First-principles data

| formula | space group | case | functional | remark | result | experiment |
|---|---|---|---|---|---|---|
| titanium aluminum carbide (Ti₃AlC) | Pm3̄m | - | OFR2 | - | DOS within ~0.2 eV of E_F 0.591 states/eV per atom | - |
| Tl2MgGeS4 | I-42m | - | PET-MAD-S 1.6 (machine-learned potential) | without LO-TO splitting | maximum zone-center phonon frequency (no LO-TO splitting) 388 cm^-1 | - |
| ZrAgIn | F-43m | - | DFT-LDA | - | isotropic shear modulus μ (Hill approximation) 47.04 GPa; E_Hill 123.9 GPa; single-crystal elastic constant C11 165.3 GPa; single-crystal elastic constant C12 86.68 GPa; single-crystal elastic constant C44 53.02 GPa; Poisson's ratio from the Hill-averaged bulk and shear moduli 0.317 | - |
| Be₃Zn₂S₃Se₂ | R3m | - | DD-r²SCANH | - | calculated band gap 3.4 eV | - |
| cesium sodium lithium sulfide (Cs₂NaLiS₂) | P4̄m2 | - | GGA-PBEsol | - | hole effective mass (harmonic mean over directions) 1.195 m_0; isotropic shear modulus μ (Hill approximation) 12.41 GPa; E_Hill 31.69 GPa; single-crystal elastic constant C11 41.64 GPa; single-crystal elastic constant C12 13.84 GPa | - |
| MgLaNO | P4/mmm | - | DFT-LDA | - | isotropic shear modulus μ (Hill approximation) 73.87 GPa; E_Hill 187.1 GPa; single-crystal elastic constant C11 195.2 GPa; single-crystal elastic constant C12 78.91 GPa; single-crystal elastic constant C13 92.29 GPa; single-crystal elastic constant C33 320.8 GPa | - |
| manganese telluride (MnTe) | Cmc2₁ | +0.8% uniaxial strain along [100] | optB88-vdW+U | - | V/N 33 Å³ per atom | unstrained MnTe (P63/mmc): volume 26.62 Å³/atom (diffraction) |
| LaCoSi3 | Fmm2 | - | GGA-PBEsol | - | V/N 16 Å³ per atom | - |
| Ba₂Ag₂SeTeF₂ | P4mm | - | PET-MAD-S 1.6 (machine-learned potential) | - | isotropic shear modulus μ (Hill approximation) 22.77 GPa; E_Hill 58.92 GPa; single-crystal elastic constant C11 93.67 GPa; single-crystal elastic constant C12 24.70 GPa; single-crystal elastic constant C13 37.04 GPa; single-crystal elastic constant C33 53.69 GPa | - |
| AgCuSb | F-43m | -1.5% biaxial strain in the (001) plane | HSE | - | lowest Γ-point phonon frequency excluding acoustic modes (imaginary reported as negative) 95.65 cm^-1 | - |
| Al3P2As | P-4m2 | at 1 GPa | GGA-PBEsol | - | lowest Γ-point phonon frequency excluding acoustic modes (imaginary reported as negative) 74.12 cm^-1; mean κ_lat (T = 300 K) 35.05 W/m·K; κ_L perpendicular to c at 300 K 41.03 W/m·K; c-axis lattice thermal conductivity at 300 K 23.08 W/m·K; isotopically pure lattice thermal conductivity κ_pure at 300 K, averaged over x, y and z 35.05 W/m·K | - |
| α-AuO₂F₆ | - | - | rVV10 | - | calculated band gap 0.5 eV | - |
| Sn₂S₃Se | Ima2 | -3% biaxial strain in the (001) plane | PET-MAD-S 1.6 (machine-learned potential) | - | strain energy 13.64 meV/atom; mean in-plane normal stress in the tension-positive convention -3.072 GPa | - |
| hafnium zirconium sulfide (Hf₃ZrS₈) | C2/m | - | r²SCAN | - | V/N 22 Å³ per atom | - |
| Rb2AgIrCl6 | P-3m1 | - | PET-OMat-S (machine-learned potential) | without LO-TO splitting | maximum zone-center phonon frequency (no LO-TO splitting) 300 cm^-1 | - |
| CaAuP | Cmcm | - | r²SCAN | - | frequency of the highest optical mode at Γ in the computed cell 326.4 cm^-1 | - |
| Ta-Fe compound Ta₅Fe | P4/mmm | - | PET-OMat-S (machine-learned potential) | - | V/N 17 Å³ per atom | - |
| Mg-Y-Lu-In compound Mg₂Y₂LuIn | P3̄m1 | - | PBEsol+SOC | - | DOS within ~0.2 eV of E_F 0.847 states/eV per atom | - |
| copper indium gallium oxide (Cu₂InGaO₄) | Pmma | - | GGA-PBEsol | - | heat of formation -1.2 eV atom⁻¹ | - |
| lead cadmium tin telluride (Pb₄Cd₂SnTe₇) | R3m | - | r²SCAN | - | calculated min. direct gap 0.919 eV | - |
| Li-Zn compound Li₃Zn | P6₃/mmc | - | HSE | - | V/N 17 Å³ per atom | - |
| Hf-Ti-Ru compound HfTi₂Ru₃ | P4/mmm | - | GGA-PBEsol | - | heat of formation -0.7 eV atom⁻¹ | - |
| Zn2AlPN4 | I-4 | - | PET-OMAD-S (machine-learned potential) | - | isotropic shear modulus μ (Hill approximation) 107.3 GPa; E_Hill 271.4 GPa; single-crystal elastic constant C11 284.3 GPa; single-crystal elastic constant C12 143.2 GPa; single-crystal elastic constant C13 146.6 GPa; single-crystal elastic constant C33 287.1 GPa | - |
| Mg2Cd3S4Se | R3m | +1.5% biaxial strain in the (10-10) plane, other dimensions held | MACE-MPA-0 (machine-learned potential) | - | strain energy 3.986 meV/atom; mean in-plane normal stress in the tension-positive convention 1.602 GPa | - |